DFT results

When C5H9Cl4Hg2NO2 (space group P1) is calculated with HSE06+D3, the calculated band-gap energy is 4.62 eV. We ran SCAN on CdRb2GeTe4 (space group I-42m) (in the unit cell of Cs2CdGeTe4) and found that its calculated smallest valence-to-conduction band gap at the same k-point is 1.353 eV. We ran HSE06+D3 on C8H8O2Te2 (space group P-1) and found that its longest center-to-vertex distance in the Te coordination polyhedron is 2.122 Å. We ran evGW0@r2SCAN on TlZnI3 (space group C2/m) and found that its strong-absorption onset (α = 10 μm⁻¹) is 5.115 eV, its R at 589 nm is 12.87 %, its index of refraction at 589 nm is 2.119, its absorption index k at 589 nm is 0.000, its index of refraction at 193 nm is 3.042 and its absorption index k at 193 nm is 1.508. When Ga2Au2Y (space group P4/nmm) is calculated with SevenNet-0 (machine-learned potential), the lowest optical phonon frequency at Γ (imaginary shown as negative) is 24.33 cm⁻¹. When VTiMnTe4 (space group Cm) is calculated with PET-OMat-S (machine-learned potential) (remark: not the ground state), the formation energy is -0.43 eV/atom. We ran DFT-r2SCAN on InAu6Sb (space group Pmm2) (-3% uniaxial deformation along [100]) and found that its calculated band-gap energy is 0.00 eV. When Ba2Pt2Au2BiAsP2 (space group P4mm) is calculated with SOGGA11 (remark: doubtful), the D(E) averaged from about 0.2 eV below to about 0.2 eV above EF is 0.309 states/eV per atom. When ordered Cs0.75Na0.25Se (space group Immm) is calculated with rMGGAC, the effective mass of electrons is 0.43 m₀. We ran DFT-r2SCAN on MnFe2PtPd2 (space group P4mm) (on the lattice of MnFe2PtNi2) and found that its net magnetic moment μ is 0.00 μB per atom. When NiTi7 (space group I4/mmm) is calculated with BEEF-vdW, the formation energy is -0.01 eV/atom. We ran DFT-HSE06 on Rb2TaNbO6 (space group Imm2) (on the lattice of K2TaNbO6) and found that its calculated smallest valence-to-conduction band gap at the same k-point is 3.486 eV. We ran BEEF-vdW on divanadium pentoxide (space group Pnma) and found that its strong-absorption onset (α = 10 μm⁻¹) is 2.382 eV, its R at 589 nm is 24.61 %, its index of refraction at 589 nm is 2.968, its absorption index k at 589 nm is 0.025, its index of refraction at 193 nm is 2.185 and its absorption index k at 193 nm is 1.701. As measured, V2O5 (Pmmn) has a refractive index of 2.42. When Pt2CoMo (space group Pmm2) (up-down-up-down spin configuration) is calculated with DFT-HSE06, the D(E) averaged from about 0.4 eV below to about 0.4 eV above EF is 0.413 states/eV per atom and the maximum site-projected spin moment is 2.409 μ_B. When NbSc2Mg2 (space group I4/mmm) is calculated with PET-MAD-S 1.6 (machine-learned potential), the lowest optical phonon frequency at Γ (imaginary shown as negative) is 99.40 cm⁻¹. We ran SCAN+rVV10 on TaBiPb2O6 (space group Pmm2) and found that its effective mass of electrons is 0.55 m₀. We ran PBEsol+SOC on Mn (space group Im-3m) (at 10 GPa) (remark: doubtful) and found that its net magnetic moment μ is 0.54 μB per atom. We ran MACE-MPA-0+D3(BJ) (machine-learned potential) on strontium orthoplumbate (space group I4/mmm) and found that its lowest optical phonon frequency at Γ (imaginary shown as negative) is -65.78 cm⁻¹. We ran HSE06+BSE on VNbSc2O8 (space group I-4m2) (in the unit cell of Y2NbVO8) and found that its binding energy of the lowest Q = 0 exciton is 1.068 eV, its energy of the lowest optically active exciton is 3.905 eV and its n(589 nm) with excitonic effects is 2.256. When Nb3Se2 (space group I4/mmm) (under biaxial strain of +3% in the (001) plane, other dimensions fixed) is calculated with SOGGA, the calculated band-gap energy is 0.00 eV. When AgLuO2 (space group P63/mmc) is calculated with PBEsol+U+D3, the volume per atom is 15.3 Å3/atom. When Cd2CaAsSb (space group P3m1) is calculated with DFT-r2SCAN, the single-crystal elastic constant C33 is 79.62 GPa, the single-crystal elastic constant C44 is 22.34 GPa, the ν (Hill average) is 0.272, the longitudinal sound speed in the polycrystalline material is 3.829 km/s, the polycrystalline transverse sound velocity is 2.143 km/s and the Debye temperature ΘD from the average sound velocity is 237.7 K. We ran HSE06+D3(BJ) on TaPt2Se3Te3 (space group P3m1) (on the lattice of VPt2Se3Te3) and found that its D(E) averaged from about 0.2 eV below to about 0.2 eV above EF is 0.277 states/eV per atom. We ran PET-OMat-S (machine-learned potential) on MnPb2NSb (space group P4/mmm) (remark: not the ground state) and found that its GH is 20.38 GPa, its E_Hill is 54.25 GPa, its single-crystal elastic constant C11 is 80.25 GPa, its single-crystal elastic constant C12 is 18.32 GPa, its single-crystal elastic constant C13 is 43.67 GPa and its single-crystal elastic constant C33 is 148.7 GPa. When tetragonal double perovskite AuAgCs2Cl6 is calculated with optB88-vdW, the effective mass of electrons is 0.29 m₀. We ran DFT-PBEsol on γ-molybdenum monocarbide and found that its volume per atom is 10.2 Å3/atom. We ran DFT-r2SCAN on tricobalt phosphide (space group I-4) (in the unit cell of Mn3P) and found that its D(E) averaged from about 0.4 eV below to about 0.4 eV above EF is 0.756 states/eV per atom, its degree of spin polarisation around EF is -50.12 % and its maximum site-projected spin moment is 1.975 μ_B. We ran DFT-r2SCAN on HgZnPb2Te4 (space group P2/m) (at 4.5 GPa) and found that its D(E) averaged from about 0.2 eV below to about 0.2 eV above EF is 0.238 states/eV per atom. When Cr5B3 (space group I4/mcm) (at 12 GPa) is calculated with DFT-PBEsol, the volume per atom is 8.6 Å3/atom. As measured, Cr5B3 (I4/mcm) at ambient pressure has a volume of 9.91 Å³/atom (diffraction). When Cu3Mg (space group Pm-3m) is calculated with DFT-r2SCAN, the formation energy is -0.03 eV/atom. We ran DFT-HSE06 on ordered Cd0.125Zn0.875Se (space group P3m1) and found that its calculated smallest valence-to-conduction band gap at the same k-point is 1.977 eV. We ran DFT-HSE06 on PdMnSb4 (space group P2/m) (90° spin spiral) and found that its calculated band-gap energy is 0.00 eV.